DFT results

Ca3Al3Sn2VO14 [P321]
functional: DD-r2SCANH
energy at which optical absorption first reaches 10 per micrometre: 4.554 eV
reflectance (589 nm): 9.549 %
real refractive index (589 nm): 1.894
k at 589 nm: 0.000
real refractive index (193 nm): 2.083
k at 193 nm: 0.357

Ba2HfGeO6 [P4/mmm, no. 123]
functional: GW (G0W0@HSE06)
energy at which optical absorption first reaches 10 per micrometre: 6.536 eV
reflectance (589 nm): 10.78 %
real refractive index (589 nm): 1.978
k at 589 nm: 0.000
real refractive index (193 nm): 2.448
k at 193 nm: 0.102

magnesium orthogermanate (Mg2GeO4) [C2/m, no. 12], in the Mg2SnO4 lattice
functional: TPSS
remark: doubtful: a control may not isolate what it is meant to, or may not be quite as described
energy at which optical absorption first reaches 10 per micrometre: 4.186 eV
reflectance (589 nm): 9.898 %
real refractive index (589 nm): 1.918
real refractive index (193 nm): 2.184
k at 193 nm: 0.471
observed: unstrained Mg2GeO4 (Fd-3m): refractive index 1.769 (powder, at 589 nm, grain immersion in white light)

wolframite-type manganese molybdate [P2/c, no. 13]
functional: HSE06 hybrid DFT
remark: not the ground state
energy at which optical absorption first reaches 10 per micrometre: 2.237 eV
reflectance (589 nm): 29.89 %
real refractive index (589 nm): 3.401
k at 589 nm: 0.184
real refractive index (193 nm): 2.123
k at 193 nm: 1.431
observed: MnMoO4 (C2/m): refractive index 2.11 (mean index, strongly birefringent)

Al3GaO4 [C2, no. 5], under biaxial strain of -2% in the (001) plane
functional: HSE12
energy at which optical absorption first reaches 10 per micrometre: 3.796 eV
reflectance (589 nm): 11.29 %
real refractive index (589 nm): 2.012
k at 589 nm: 0.000
real refractive index (193 nm): 2.147
k at 193 nm: 0.687

Na2TeF6 [P312, no. 149]
functional: GGA-PBEsol
energy at which optical absorption first reaches 10 per micrometre: 4.007 eV
reflectance (589 nm): 6.763 %
real refractive index (589 nm): 1.703
k at 589 nm: 0.000
real refractive index (193 nm): 1.683
k at 193 nm: 0.116

Ba3ZnSe4 [R-3c], +0.8% uniaxial strain along [0001]
functional: GW (G0W0@HSE06)
energy at which optical absorption first reaches 10 per micrometre: 3.888 eV
reflectance (589 nm): 15.30 %
real refractive index (589 nm): 2.285
k at 589 nm: 0.000
real refractive index (193 nm): 2.797
k at 193 nm: 1.520

ZnN6 [C2, no. 5], 4 GPa
functional: HSE06 hybrid DFT
energy at which optical absorption first reaches 10 per micrometre: 4.659 eV
reflectance (589 nm): 12.09 %
real refractive index (589 nm): 2.066
k at 589 nm: 0.000
real refractive index (193 nm): 3.038
k at 193 nm: 1.361

C3H3BrO2 [Cmc21, no. 36], 4 GPa
functional: HSE06+D3
energy at which optical absorption first reaches 10 per micrometre: 3.923 eV
reflectance (589 nm): 10.07 %
real refractive index (589 nm): 1.930
k at 589 nm: 0.000
real refractive index (193 nm): 2.112
k at 193 nm: 0.274

double perovskite strontium aluminum tantalate
functional: mBJ
energy at which optical absorption first reaches 10 per micrometre: 5.713 eV
reflectance (589 nm): 10.39 %
real refractive index (589 nm): 1.951
k at 589 nm: 0.000
real refractive index (193 nm): 2.488
k at 193 nm: 1.526

Hf2SnS4Se2 [P3m1]
functional: DFT-LDA
energy at which optical absorption first reaches 10 per micrometre: 1.676 eV
reflectance (589 nm): 40.78 %
real refractive index (589 nm): 3.901
k at 589 nm: 1.526
real refractive index (193 nm): 2.007
k at 193 nm: 2.576

barium hafnium sulfide (BaHfS3) [R-3, no. 148]
functional: r2SCAN meta-GGA
energy at which optical absorption first reaches 10 per micrometre: 3.162 eV
reflectance (589 nm): 20.87 %
real refractive index (589 nm): 2.682
k at 589 nm: 0.000
real refractive index (193 nm): 2.355
k at 193 nm: 1.635

Ta3SBr7 [Cm, no. 8]
functional: HSE12
energy at which optical absorption first reaches 10 per micrometre: 1.986 eV
reflectance (589 nm): 25.55 %
real refractive index (589 nm): 2.765
k at 589 nm: 0.826
real refractive index (193 nm): 2.302
k at 193 nm: 0.801

antimony trioxide (Sb2O3) [P63mc, no. 186], 12 GPa
functional: mBEEF
energy at which optical absorption first reaches 10 per micrometre: 2.460 eV
reflectance (589 nm): 28.65 %
real refractive index (589 nm): 3.266
k at 589 nm: 0.334
real refractive index (193 nm): 2.335
k at 193 nm: 2.059
observed: Sb2O3 (valentinite) at ambient pressure: refractive index 2.35 (at 589 nm, orthorhombic)

cobalt phosphosulfide (CoPS) [P21/c, no. 14]
functional: r2SCAN meta-GGA
energy at which optical absorption first reaches 10 per micrometre: 1.595 eV
reflectance (589 nm): 46.58 %
real refractive index (589 nm): 4.769
k at 589 nm: 1.559
real refractive index (193 nm): 1.812
k at 193 nm: 2.309

Al2GeS [I-42d], at 4 GPa
functional: HSE06 hybrid DFT
energy at which optical absorption first reaches 10 per micrometre: 2.853 eV
reflectance (589 nm): 28.56 %
real refractive index (589 nm): 3.296
k at 589 nm: 0.014
real refractive index (193 nm): 1.903
k at 193 nm: 2.287